First-principles data

Calculations on fluorite CdF2 (Fm-3m) with HSEsol yield an aggregate shear modulus of 35.1 GPa, an isotropic Young's modulus of 95.6 GPa, a Poisson coefficient ν in the isotropic approximation of 0.363, an elastic stiffness c11 of 198 GPa, an elastic stiffness c12 of 76.0 GPa and an elastic stiffness c13 of 76.0 GPa. In experiments on it, the shear modulus is 33.01 GPa (fluorite, 295 K, Hill average of single-crystal constants, ultrasonic pulse), the Poisson's ratio is 0.358 (fluorite, 295 K, Hill average of single-crystal constants, ultrasonic pulse), the C11 is 182.7 GPa and the C12 is 66.2 GPa (fluorite, single crystal, 295 K).